Task: estimate the DFT (PBE) result for TaSnSi8C10 in No. 160.
Answer: computed band gap 0.00 eV

Q: What does DFT (r2SCAN) give for Hf2SnSiO8 in I-4m2 (-1% biaxial strain in the (001) plane)?
A: The computed smallest direct gap is 4.221 eV.

Task: estimate the DFT (PBE) result for CrMoC2 in R-3m (-2% biaxial strain in the (0001) plane).
Answer: volume 9.4 Å³ per atom

Q: What does DFT (PBEsol) give for Sr3Zr3In2N2 in No. 115 ((001) in-plane biaxial strain of +2.4%)?
A: The volume is 22.6 Å³ per atom.

Q: What does PET-MAD-S 1.6 (machine-learned potential) give for NbVMoSi6 in No. 3?
A: The shear modulus (Hill average) is 148.7 GPa and the Young's modulus (Hill average) is 348.4 GPa.

Q: What does DFT (PBEsol) give for NaYGe2O6 in No. 123?
A: The computed smallest direct gap is 1.932 eV.

Task: estimate the SevenNet-l3i5 (machine-learned potential) result for rock-salt CeN.
Answer: volume 16.1 Å³ per atom
Measurements on it find a volume of 15.73 Å³/atom (diffraction).

Task: estimate the DFT (PBE) result for Ta2WCN2 in No. 38 (uniaxial [010] strain of +3%).
Answer: lattice constant a 2.893 Å, lattice constant b 9.462 Å, lattice constant c 5.123 Å, density 13.87 g/cm³, mean distance to the nearest neighbour 2.076 Å and shortest distance from Ta to its first shell of neighbours 2.177 Å

Q: What does DFT (PBE) give for TiGa2 in No. 191?
A: The density is 6.453 g/cm³, the mean distance to the nearest neighbour is 2.649 Å, the lattice constant a is 4.361 Å, the lattice constant c is 2.927 Å and the mean distance from the Ga site to its 3 nearest neighbours is 2.518 Å.

Q: What does DFT (r2SCAN) give for Zr4GeSb7 in No. 6?
A: The computed band gap is 0.00 eV.

Q: What does DFT (PBE) give for ZnSiN2 in R3m (remark: doubtful)?
A: The static permittivity is 11.4.

Task: estimate the DFT (PBEsol) result for ZrTiN2O in No. 8 (under an applied pressure of 5 GPa).
Answer: computed band gap 1.21 eV

Q: What does rSCAN give for CoCuAl2 in No. 187?
A: The volume is 12.7 Å³ per atom.

Task: estimate the PBE+D3(BJ) result for beta-Sb2Te3 in No. 12 (under an applied pressure of 1.5 GPa).
Answer: computed band gap 0.00 eV
Measurements on Sb2Te3 (rhombohedral, R-3m) at ambient pressure find a band gap of 0.3 eV.

Q: What does PBE+D3(BJ) give for GeSiO4 in C2 (+1.5% biaxial strain in the (001) plane) (remark: doubtful)?
A: The hole mass (harmonic mean over directions) is 3.362 m_e.

Q: What does SevenNet-l3i5 (machine-learned potential) give for ordered Ge0.25Si0.75 in No. 8?
A: The volume is 21.2 Å³ per atom.